Simulation summary

- WSnS4 in Pmma: PBE+D3(BJ) computed band-gap energy 0.00 eV
- (001)-oriented rock-salt HfC surface, 20.9 Å thick film: r²SCAN workfunction 4.15 eV [measured: HfC (Fm-3m): work function = 3.47 eV (298 K)]
- ordered Al0.75In0.25Te0.25Se0.375S0.375 in P3m1: MACE-MPA-0+D3(BJ) (machine-learned potential) Voigt–Reuss–Hill shear modulus 16.38 GPa, isotropic Young's modulus in the Voigt–Reuss–Hill (VRH) scheme 41.26 GPa, second-order elastic constant C11 67.68 GPa, second-order elastic constant C12 22.54 GPa, second-order elastic constant C13 11.83 GPa, second-order elastic constant C33 40.60 GPa
- Mn2Fe3 in C2/m, (100) surface, 6.9 Å film: LDA (remark: doubtful) electronic density of states near the Fermi level (within about 0.2 eV) 1.711 states/eV per atom
- LuCu5 in F-43m, neutral Lu vacancy, 24-atom cell: WC electronic density of states near the Fermi level (within about 0.4 eV) 0.445 states/eV per atom
- ScRh3B in R-3m, C(B) defect, 1 in every 7 substituted: optB88-vdW electronic density of states near the Fermi level (within about 0.4 eV) 0.508 states/eV per atom
- ordered Zr0.5Ti0.5Se2 in P2/m: PBE+D3(BJ) mean atomic volume 22.4 A^3/atom [measured: volume = 23.13 Å³/atom (diffraction)]
- Zr2TiNb3 in P-6m2: PBEsol electronic density of states near the Fermi level (within about 0.4 eV) 1.297 states/eV per atom
- In6SbAs4P in Cm: GFN1-xTB (tight binding) Voigt–Reuss–Hill shear modulus 13.82 GPa, isotropic Young's modulus in the Voigt–Reuss–Hill (VRH) scheme 37.73 GPa, highest Γ-point phonon frequency of the simulation cell 323.3 1/cm, ν_VRH 0.365, HV (empirical estimate) 2.087 GPa, longitudinal sound velocity vl (polycrystalline) 3.436 km/s
- Re3MoO12 in Im-3m, V(Re)^{0} defect, supercell of 32 atoms: PBEsol (remark: doubtful) electronic density of states near the Fermi level (within about 0.4 eV) 0.423 states/eV per atom
- Al2Ti in Fm-3m: vdW-DF-cx computed band-gap energy 0.00 eV
- TiSnSe4 in C2/m, sheet, 1 layer: PBE+D3(BJ) mean NN distance 2.598 angstrom, vertical distance between the top and bottom atoms 3.186 angstrom, lattice constant a 3.592 angstrom, length of lattice vector b 6.560 angstrom
- Hf2ZrSe4Te2 in C2/m: rev-vdW-DF2 electronic density of states near the Fermi level (within about 0.4 eV) 0.171 states/eV per atom
- (110)-oriented InLiO surface in P4/mmm, 10.4 Å thick film: r²SCAN+rVV10 electronic density of states near the Fermi level (within about 0.2 eV) 0.113 states/eV per atom
- GeSi2N4 in Pm, C(N) defect (site 2 of 8), dopant: C, 6.25%: r²SCAN computed widest band gap in the vicinity of the Fermi level 1.745 eV, computed occupied-unoccupied gap 1.298 eV
- ZrTaSi2 in R-3m, Mo substituting for Zr, 1 in 7: r²SCAN electronic density of states near the Fermi level (within about 0.4 eV) 0.415 states/eV per atom
- (001)-oriented B1 ZrN surface, 4.6 Å thick film: PBEsol workfunction 2.68 eV [measured: ZrN (Fm-3m): work function = 3.9 eV]
- (001)-oriented SnTe2 surface in Pa-3, 11.2 Å thick film: PBEsol (remark: doubtful) workfunction 4.12 eV
- beta-Si3N4 in P63/m, (0001) surface, 5.9 Å film: PBE EA 3.91 eV [measured: Si3N4 (amorphous): electron affinity = 2 eV]
- (101)-oriented SrCu2As2 surface in I4/mmm, 7.7 Å thick film: r²SCAN electronic density of states near the Fermi level (within about 0.2 eV) 0.338 states/eV per atom
- ordered Ta0.5Nb0.5 in Cmmm: PBE electronic density of states near the Fermi level (within about 0.2 eV) 1.381 states/eV per atom, average vF 5.440 10⁵ m/s
- W2MoTe3SSe2, 2D sheet: r²SCAN (remark: doubtful) EA 3.61 eV
- ordered In0.5Al0.5P in P-4m2, Ge(Al) defect, 1 in every 8 substituted: PBEsol+D3(BJ) (remark: doubtful) total magnetic moment per cell 0.175 μB, maximum spin magnetic moment on a single atom 0.020 μB
- (100)-oriented Cr3B4 surface in Immm, 5.8 Å thick film: r²SCAN+rVV10 (remark: doubtful) electronic density of states near the Fermi level (within about 0.2 eV) 0.689 states/eV per atom